Computed values

| crystal | space group | case | method | remark | computed minimum vertical band gap [eV] | measured |
|---|---|---|---|---|---|---|
| B1 MgO | - | - | PBE+D3(BJ) | - | 4.801 | band gap = 8.0 eV (probably optical gap) |
| ilmenite MgTiO<sub>3</sub> | - | - | r2SCAN0 | - | 6.442 | band gap = 3.7 eV (geikielite) |
| CsLaS<sub>2</sub> | R-3m, No. 166 | - | r2SCAN meta-GGA | - | 2.949 | - |
| Li2CaGeO4 | I-42m | - | DFT (PBEsol) | - | 4.360 | - |
| InAlO<sub>3</sub> | R3m, No. 160 | - | r2SCAN meta-GGA | - | 3.175 | - |
| B<sub>2</sub>NP | P-4m2, No. 115 | - | PBE0@PBE | - | 2.829 | - |
| antifluorite Na<sub>2</sub>Se | Fm-3m, No. 225 | (001)-plane biaxial strain: +3% | PBE+D3(BJ) | - | 1.858 | - |
| CaGaSiH | P3m1, No. 156 | (0001)-plane biaxial strain: +3% | DFT (PBEsol) | doubtful: the gap is so narrow that the bands may be crossed or inverted | 0.748 | - |
| cristobalite-type BPO<sub>4</sub> | I-4, No. 82 | - | PBE0@PBE | - | 10.41 | - |
| GaB2N2P | I-4m2 | - | HSE06@PBE | - | 1.884 | - |
| SrZn<sub>2</sub>As<sub>2</sub> | P-3m1, No. 164 | - | DFT-LDA | - | 0.214 | - |
| BaBr<sub>2</sub> | Pnma, No. 62 | in the BaCl<sub>2</sub> lattice | HSE06@PBE | - | 4.965 | - |
| chalcopyrite CuInSe<sub>2</sub> | - | - | r2SCAN+rVV10 | doubtful: the gap is so narrow that the bands may be crossed or inverted | 0.021 | band gap = 1.02 eV (chalcopyrite) |
| rock salt SrSe | - | (001)-plane biaxial strain: +1.5% | GW (G₀W₀@PBE) | - | 4.168 | unstrained SrSe (Fm-3m): smallest direct gap = 4.47 eV (single crystal, optical spectra) |
| cubic BAs | F-43m | +0.75% biaxial strain in the (001) plane | HSE06 hybrid DFT | - | 4.039 | unstrained BAs (zinc blende, F-43m): smallest direct gap = 4.12 eV (300 K, spectroscopic ellipsometry) |
| BaAgSb | P6<sub>3</sub>/mmc, No. 194 | in the BaAgBi lattice | B3PW91 | - | 1.109 | - |